Calculated properties

crystal, space group, system, theory, remark, result, observed
NbB, I41/amd, -, r2SCAN meta-GGA, -, calculated E_gap 0.00 eV, "NbB (Cmcm): band gap = 0 eV (a metal, no gap)"
scheelite-type LuVO4, "I41/a, No. 88", -, HSE06 hybrid DFT, -, calculated minimum direct band gap 4.33 eV; ρ_calc 7.06 g/cm³; decomposition energy ΔEd (compound minus competing phases) 44 meV per atom, "LuVO4 (I41/amd): band gap = 3.76 eV (optical absorption); LuVO4 (zircon-type, I41/amd): density = 6.266 g/cm³ (single crystal, 296 K, X-ray density, single-crystal X-ray diffraction)"
ZnO, "P63, No. 173", -, HSE06 hybrid DFT, -, magnetic moment 0.00 Bohr magnetons per atom, "ZnO (P63mc): saturation moment per atom = 0.0045 μB (298 K, defect-induced magnetism, 480 nm thick film, maximum versus thickness; bulk is diamagnetic, SQUID magnetometry)"
NaAlTe2(100), "Fdd2, No. 43", against: water, band alignment in G0W0 (on r2SCAN's bands), -, quasiparticle ionisation energy (IE) from G_0W_0 6.26 eV; electron affinity χ at the G_0W_0 level 2.58 eV; CBM energy above the H⁺/H₂ redox level at pH 7 (G₀W₀) 1.45 eV; OER overpotential χ(O₂) supplied by the G₀W₀ valence band edge at pH 7 1.01 eV; limiting overpotential available for splitting neutral water at the most stable facet from one-shot GW 1.01 eV, -
Tb2MgNi9Cu3B3, "R-3m, No. 166", carbon at an interstitial site (C_i), r2SCAN meta-GGA, 4f moments left out, C-induced change in net cell magnetic moment (one atom added) 0.00 Bohr magnetons, -
ZrGa4, "P4/mmm, No. 123", -, r2SCAN meta-GGA, -, shear elastic modulus 44 GPa; Young's modulus E 114 GPa, -
Hg3(BF4)2F4, "P63, No. 173", -, HSE06+D3, -, magnetic moment 0.00 Bohr magnetons per atom, -
Pd3Ga2Sn4(0001), "P-3m1, No. 164", -, r2SCAN meta-GGA, -, work function 4.33 eV, -